Simulation summary

Q: What does GGA-PBEsol give for NiCu (P3m1)?
A: The computed band gap is 0.0 eV.

Q: What does MACE-MPA-0 (machine-learned potential) give for Al2Co5V (R-3m)?
A: The Voigt–Reuss–Hill shear modulus is 67.72 GPa, the Hill-averaged Young's modulus is 183.2 GPa, the c11 is 339.0 GPa, the c12 is 159.9 GPa, the c13 is 123.1 GPa and the c33 is 371.9 GPa.

Q: What does SevenNet-l3i5 (machine-learned potential) give for PbInScI6 (P312)?
A: The min. optical phonon freq. at Γ (imag. as negative) is 14.60 cm^-1.

Q: What does rev-vdW-DF2 give for CdI2-type silicon disulfide (P-3m1) (pressure: 4 GPa)?
A: The average volume per atom is 17 Å³/atom.
Experimentally, SiS2 (I-42d) at ambient pressure has a volume of 21.34 Å³/atom (diffraction).

Q: What does GGA-PBEsol give for SnIn2Pd4Ca (R-3m)?
A: The ΔH_f is -0.6 eV per atom.

Q: What does r²SCAN give for PtPdRb2O4 (C2) (Amm2 ordering)?
A: The average volume per atom is 22 Å³/atom.

Task: estimate the rVV10 result for C6H12O6Re2S2 (P-1) (pressure: 4 GPa) (remark: doubtful).
Answer: m_e* 2.29 m0

Task: estimate the GGA-PBEsol result for NbTa5C3 (P31m).
Answer: average volume per atom 14 Å³/atom

Task: estimate the vdW-DF3-opt1 result for WTa2Si3C6 (P3m1).
Answer: electronic density of states near the Fermi level (within about 0.4 eV) 0.264 states/eV per atom

Task: estimate the HSE06+D3(BJ) result for C10H14O4Pt (P-1) (pressure: 2 GPa).
Answer: average volume per atom 8 Å³/atom
Measurements on C10H14O4Pt (P-1) at ambient pressure find a volume of 9.54 Å³/atom (200 K, diffraction).

Task: estimate the r²SCAN result for Al2In4NP5 (Pm).
Answer: average volume per atom 22 Å³/atom

Task: estimate the GGA-PBEsol result for AlZr4CN4 (Imm2).
Answer: average volume per atom 11 Å³/atom

Task: estimate the GGA-PBEsol result for Al8Ni4CuCo (P2/m).
Answer: electronic density of states near the Fermi level (within about 0.4 eV) 0.332 states/eV per atom

Q: What does HISS give for Zn2WHf5 (I4/mmm) (remark: doubtful: the cell is unstable against strain in DFT)?
A: The Voigt–Reuss–Hill shear modulus is 67.91 GPa, the Hill-averaged Young's modulus is 174.4 GPa, the c11 is 219.5 GPa, the c12 is 74.93 GPa, the c13 is 113.5 GPa and the c33 is 169.0 GPa.

Task: estimate the LDA result for ZnCoSr2O2Te2 (P3m1) (remark: doubtful: it includes the strain energy of another functional's geometry).
Answer: ΔH_f -1.6 eV per atom

Task: estimate the MACE-MPA-0 (machine-learned potential) result for Bi2Ba6K3SbO3 (C2/m).
Answer: average volume per atom 32 Å³/atom

Q: What does r²SCAN give for MoCr2Ge (Ama2) (-1% biaxial strain in the (010) plane)?
A: The electronic density of states near the Fermi level (within about 0.2 eV) is 0.651 states/eV per atom, the total energy per atom referenced to zero strain is 3.822 meV per atom and the mean in-plane stress (negative in compression) is -4.796 GPa.

Q: What does PET-MAD-S 1.6 (machine-learned potential) give for RaNiCl6 (R-3m) (on the lattice of RaPdCl6)?
A: The K_0 is 19 GPa.

Task: estimate the PBEsol+DMFT result for Ni3PdZr2HfSb4 (Pm) (-1.6% isotropic strain within the (001) plane).
Answer: maximum dynamically screened moment of a d shell in the paramagnetic state 0.057 Bohr magnetons, largest instantaneous d-electron local moment 0.979 Bohr magnetons and quasiparticle mass renormalization 1.117

Task: estimate the r²SCAN result for Cd3P2O8 (P-1).
Answer: computed minimum vertical band gap 3.342 eV

Q: What does r²SCAN give for Cu8Co (I4/mmm)?
A: The ΔH_f is 0.1 eV per atom.

Task: estimate the LAK result for RhRb3H6 (Fm-3m).
Answer: m_e* 0.56 m0

Task: estimate the rSCAN result for Au2InSb (P4/mmm) (remark: doubtful: it includes the strain energy of another functional's geometry).
Answer: ΔH_f -0.1 eV per atom

Task: estimate the MACE-MPA-0 (machine-learned potential) result for GeSiO4 (C2).
Answer: average volume per atom 17 Å³/atom

Task: estimate the r²SCAN result for Sc4SnTe3 (Pm-3m).
Answer: electronic density of states near the Fermi level (within about 0.2 eV) 0.501 states/eV per atom, Voigt–Reuss–Hill shear modulus 38.99 GPa, Hill-averaged Young's modulus 98.14 GPa, c11 161.4 GPa, c12 20.88 GPa and c44 25.71 GPa

Task: estimate the r2SCAN+D3(BJ) result for Sn2As2Se5 (P-3m1) (shear strain of +3% between the [1-100] and [0001] directions).
Answer: computed minimum vertical band gap 0.377 eV

Q: What does HSE06@PBE give for wurtzite GeC (P63mc)?
A: The computed band gap is 3.2 eV.

Task: estimate the r²SCAN result for Ga5Al3As8 (R3m).
Answer: directional harmonic mean hole mass ⟨1/m_h*⟩⁻¹ 0.191 m0

Task: estimate the r²SCAN result for CuMg2O2Cl2 (I4/mmm).
Answer: electronic density of states near the Fermi level (within about 0.2 eV) 0.120 states/eV per atom

Task: estimate the vdW-DF-cx result for tetragonal bismuth oxybromide (P4/nmm) (remark: doubtful: it relaxed to a cell whose proportions differ from the given one's by over 8%).
Answer: average volume per atom 20 Å³/atom
In experiments on BiOBr (P4/nmm), the volume is 20.64 Å³/atom (diffraction).

Q: What does r2SCANh give for CdAgTlS2 (P2/c) (with the lattice vectors of KAgCdS2)?
A: The computed minimum vertical band gap is 2.836 eV.

Task: estimate the GGA-PBEsol result for Ag2MgGeSe4 (I-42m).
Answer: average volume per atom 25 Å³/atom